First-principles data

[PBE+D3(BJ)] In3GaSe4 (Pm): unit cell dimension a = 6.882 Å, unit-cell parameter b = 3.964 Å, cell parameter along the c axis = 8.521 Å, crystallographic density Dx = 5.413 g/cm^3, avg. NN distance rNN = 2.586 Å, conventional-cell β = 105.6 °
[GGA-PBE] KO3Br (R3m): unit cell dimension a = 6.049 Å, cell parameter along the c axis = 8.870 Å, crystallographic density Dx = 2.960 g/cm^3, avg. NN distance rNN = 1.924 Å, shortest interatomic contact = 1.685 Å; vs expt.: a = 6.02, c = 8.16 Å (G0_7 type), density 3270 kg/m³, or 3.27 g/cm³ (291 K)
[GGA-PBEsol] diamond cubic Si (Fd-3m): unit cell dimension a = 5.431 Å, crystallographic density Dx = 2.329 g/cm^3, avg. NN distance rNN = 2.352 Å, mean interatomic distance between silicon and its 4 nearest neighbouring atoms = 2.352 Å; vs expt.: a = 5.43 Å (298 K), density 2.33 g/cm³ (diamond type)
[r²SCAN] tetragonal intermetallic Lu2Pd2Pb (P4/mbm): unit cell dimension a = 7.716 Å, cell parameter along the c axis = 3.595 Å, crystallographic density Dx = 11.95 g/cm^3, avg. NN distance rNN = 2.855 Å, shortest interatomic contact = 2.755 Å; vs expt.: a = 7.693, c = 3.56 Å (diffraction)